First-principles data

ordered InSe0.5S0.5 in P3m1, no. 156, under an applied pressure of 6 GPa; HSE06@PBE; computed VBM–CBM gap: 1.51 eV
CuLa4LiO8 in Cmmm, no. 65; revPBE+D3; computed VBM–CBM gap: 0.71 eV
ordered AgGaSe1.5Te0.5 in P3m1, no. 156; DFT-HSE06; computed VBM–CBM gap: 0.00 eV
BaLa2O6Ti in R32, no. 155, under an applied pressure of 2 GPa; DFT-r2SCAN; computed VBM–CBM gap: 2.58 eV
Ca3Mg3N4 in P2/m, no. 10; DFT-HSE06; computed VBM–CBM gap: 1.19 eV
hexagonal GaS; LDA (VWN); computed VBM–CBM gap: 1.40 eV [lab value: band gap = 2.59 eV (beta polytype, hexagonal, 77 K)]
GeN2OSi in Cm, no. 8; GLLB-SC; computed VBM–CBM gap: 6.11 eV
zinc-blende CGe in F-43m, no. 216, (001) plane strained biaxially by +2%, remaining dimensions unchanged; HSE06@PBE; computed VBM–CBM gap: 2.19 eV
IrS4Ta in Pmn21, no. 31, +0.8% (001) biaxial strain; PBE+D3(BJ); computed VBM–CBM gap: 0.27 eV
SrV2P4O14 in P-1, +0.75% uniaxial strain along [010]; DFT-PBEsol; computed VBM–CBM gap: 0.00 eV
Al2Ga2N5Y in Cm, no. 8; DFT-r2SCAN; computed VBM–CBM gap: 2.31 eV
ZrAsBr, sheet, +2.4% uniaxial strain in its plane, at right angles to a shortest lattice vector, other dimensions held; DFT-PBE; computed VBM–CBM gap: 1.65 eV